First-principles data

TiTa2C2 (space group Immm) was studied in WC, where its electronic density of states near the Fermi level (within about 0.2 eV) equals 0.490 states/eV per atom.
GaGeSb (space group R$\bar{3}$m, No. 166) was studied in r²SCAN, where its enthalpy of formation equals -0.1 eV/atom.
La$_6$Cu$_3$Ni (space group Amm2, No. 38) was studied in PBEsol, where its V/N equals 25 Å^3/atom.
Mo$_2$B$_3$ (space group Imm2, No. 44) was studied in PET-OMat-S (machine-learned potential), where its lowest zone-centre optic mode frequency (negative when imaginary) equals 200.2 1/cm.
BaAgBiSeS$_2$ (space group Pm, No. 6) was studied in MACE-MPA-0+D3(BJ) (machine-learned potential), where its transverse sound velocity v$_t$ of the polycrystalline aggregate equals 1.788 km s⁻¹ and its θ$_D$ from the mean sound velocity equals 198.6 K.
WO3 (space group P4/nmm) was studied in HSE06, where its V/N equals 14 Å^3/atom. As measured, it has a volume of 13.83 Å³/atom (diffraction).
PbHg$_2$ZnTe$_4$ (space group P3m1, No. 156) was studied in r²SCAN0 (remark: doubtful: the step to a band edge, which was taken from another method's bands, may not hold here), where its computed band gap equals 1.5 eV.
Within MEAM (force field), fcc palladium (+0.75% biaxial strain parallel to (111)) is found to have a strain energy of 1.409 meV/atom and an average in-plane normal stress (+ tensile, − compressive) of 1.995 GPa.
Within PET-OMat-S (machine-learned potential), Ti4C2SbAs (space group P-6m2) is found to have a single-crystal elastic constant C44 of 102.1 GPa, a VRH Poisson's ratio of 0.275, a longitudinal acoustic velocity (polycrystalline average) of 6.432 km s⁻¹, a transverse sound velocity v$_t$ of the polycrystalline aggregate of 3.583 km s⁻¹ and a θ$_D$ from the mean sound velocity of 490.5 K.
ordered ZrSSe$_{0.5}$Te$_{0.5}$ (space group P3m1, No. 156) (+0.5% biaxial strain parallel to (0001)) was studied in HSE06+D3(BJ), where its computed band gap equals 0.0 eV.
ScZrRh$_6$ (space group P4/mmm, No. 123) was studied in r²SCAN, where its V/N equals 15 Å^3/atom.
Within r²SCAN-L, CaZnAl$_2$ (space group R$\bar{3}$m, No. 166) is found to have an electronic density of states near the Fermi level (within about 0.2 eV) of 0.394 states/eV per atom and an average electron speed at the Fermi level of 6.442 10⁵ m/s.
Within EAM (force field), TaPt$_3$ (space group P4/mmm, No. 123) (remark: doubtful: it relaxed to a cell whose proportions differ from the given one's by over 8%) is found to have a V/N of 16 Å^3/atom. In the lab, TaPt3 (Pmmn) shows a volume of 15.39 Å³/atom (diffraction).
Y$_4$ZnAl (space group P4/mmm, No. 123) was studied in PET-OMat-S (machine-learned potential), where its G$_{Hill}$ equals 26.04 GPa, its isotropic Young's modulus in the Voigt–Reuss–Hill (VRH) scheme equals 66.30 GPa, its single-crystal elastic constant C11 equals 73.31 GPa, its single-crystal elastic constant C12 equals 34.35 GPa, its single-crystal elastic constant C13 equals 40.70 GPa and its single-crystal elastic constant C33 equals 60.75 GPa.
Within PET-MAD-S 1.6 (machine-learned potential), ordered In$_{0.5}$Al$_{0.5}$P$_{0.5}$As$_{0.5}$ (space group Pmm2, No. 25) (uniaxial [001] strain of +1.5%, laterally clamped) is found to have a lowest zone-centre optic mode frequency (negative when imaginary) of 51.60 1/cm.
ordered NbS$_{1.75}$Se$_{0.25}$ (space group Cm, No. 8) was studied in r²SCAN+D3(BJ), where its avg. NN distance at the Nb site (6 neighbors) equals 2.489 Å.
Within OFR2, Pd$_2$AuZn$_3$ (space group P4/mmm, No. 123) (10 GPa) is found to have an electronic density of states near the Fermi level (within about 0.2 eV) of 0.257 states/eV per atom.
Hf$_4$PtPd (space group P4/mmm, No. 123) (-2.4% strain applied along the [001] axis) was studied in PBEsol, where its V/N equals 19 Å^3/atom.
Ag$_2$RbPS$_4$ (space group I$\bar{4}$2m, No. 121) was studied in PET-OMat-S (machine-learned potential) (remark: without LO-TO splitting), where its highest-frequency Γ mode without LO–TO splitting equals 495 1/cm.
Sr$_2$In$_2$Si$_2$PN$_5$ (space group P1, No. 1) was studied in r²SCAN, where its ρ equals 4.887 g cm⁻³, its mean nearest-neighbor separation equals 1.972 Å, its unit-cell edge length a equals 5.725 Å, its unit-cell edge length b equals 5.960 Å, its lattice parameter c equals 6.284 Å and its average In-site bond length (first coordination sphere) equals 2.174 Å.
LiZrIrSn (space group F$\bar{4}$3m, No. 216) was studied in PET-OMAD-S (machine-learned potential), where its longitudinal acoustic velocity (polycrystalline average) equals 4.639 km s⁻¹, its transverse sound velocity v$_t$ of the polycrystalline aggregate equals 2.449 km s⁻¹ and its θ$_D$ from the mean sound velocity equals 319.8 K.
Ru2NiAl3 (space group P4/mmm) was studied in MS-PBEl, where its electronic density of states near the Fermi level (within about 0.2 eV) equals 0.541 states/eV per atom.
Within PBEsol, w-boron nitride (space group P6$_3$mc, No. 186) (shear strain of +1.12% between the [1$\bar{1}$00] and [11$\bar{2}$0] directions) is found to have a total (electronic + ionic) dielectric constant of 7. When unstrained BN (phase not stated) is measured, the static permittivity is 7.1 (298 K, from infrared measurement).
MgLu$_3$C (space group Pm$\bar{3}$m, No. 221) was studied in HSE06, where its electronic density of states near the Fermi level (within about 0.2 eV) equals 0.535 states/eV per atom.